Simulation summary

Q: What does HSE give for In4PAsSb2 [P-42m]?
A: The theoretical E_gap is 0.20 eV.

Q: What does WC give for Ti2Si [P63/mmc]?
A: The theoretical E_gap is 0.00 eV.

Task: estimate the GGA-PBEsol result for Li2CdCl2Br2 [Cmmm] (cell parameters taken from Li2MgCl2Br2).
Answer: theoretical E_gap 3.02 eV

Task: estimate the HSE result for Al2NiSi [P63/mmc] (cell parameters taken from Mg2NiSi).
Answer: theoretical E_gap 0.00 eV

Q: What does r²SCAN+rVV10 give for LiTlS [P4/nmm]?
A: The theoretical E_gap is 1.20 eV.

Task: estimate the HISS result for Ti2Cr2C3 [C2/m].
Answer: theoretical E_gap 0.00 eV

Task: estimate the WC result for AlB2-type NbB2 (shear strain of +1.2% between the [11-20] and [0001] directions).
Answer: theoretical E_gap 0.00 eV
As measured, unstrained NbB2 (AlB2 type, P6/mmm) has a band gap of 0 eV (a metal, no gap).

Task: estimate the AM05 result for SrCa2N2 [P-3m1].
Answer: theoretical E_gap 1.63 eV

Q: What does HSE12s give for CaCo2O6 [P-31m]?
A: The theoretical E_gap is 0.00 eV.

Q: What does HSE give for Li2O [P42/mnm] ((001)-plane biaxial strain: +3%)?
A: The theoretical E_gap is 4.72 eV.
In the lab, unstrained Li2O (Fm-3m) shows a band gap of 8.0 eV (single crystal).

Task: estimate the PBEsol+DMFT result for MoGaOBr4 [C2] (on the lattice of MoGaOCl4).
Answer: theoretical E_gap 0.00 eV

Q: What does HSE give for LaAl2C2 [P-3m1]?
A: The theoretical E_gap is 0.00 eV.

Q: What does HSE give for As2O2Se [I4/mmm] (remark: doubtful)?
A: The theoretical E_gap is 0.22 eV.

Q: What does DSH give for Sr2Ta2O7 [C2/m]?
A: The theoretical E_gap is 8.03 eV.
Measurements on Sr2Ta2O7 (Cmcm) find a band gap of 4.6 eV.

Q: What does DD-RSH-CAM give for SrCa3Te3S [Amm2]?
A: The theoretical E_gap is 2.73 eV.

Task: estimate the HSE result for Sn3Ge4C [P3m1] (at 6 GPa).
Answer: theoretical E_gap 0.00 eV

Q: What does LDA give for CuAu-ordered GaAlN2 [P-4m2] (under 3 GPa)?
A: The theoretical E_gap is 2.99 eV.

Q: What does HSE03 give for Sn2Ge4SiC [Fmm2] (+2.4% [001] uniaxial strain)?
A: The theoretical E_gap is 0.00 eV.

Task: estimate the r²SCAN result for SiC [P3m1] (-3% uniaxial strain along [11-20]).
Answer: theoretical E_gap 1.79 eV
When unstrained SiC (2H, P63mc) is measured, the band gap is 3.3 eV (indirect).

Task: estimate the HSE result for Cd2PtAg [Pmmm] (cell parameters taken from Mg2PtAg).
Answer: theoretical E_gap 0.00 eV

Task: estimate the r²SCAN+D3(BJ) result for TiSn2S6 [C2/m].
Answer: theoretical E_gap 0.60 eV

Q: What does HSE give for Y2Co2Te [P-6m2]?
A: The theoretical E_gap is 0.00 eV.

Q: What does DSH give for NaCdIrH6 [F-43m]?
A: The theoretical E_gap is 5.35 eV.

Q: What does r²SCAN0 give for CdInAsS [R3m] (cell parameters taken from CdInPS)?
A: The theoretical E_gap is 2.05 eV.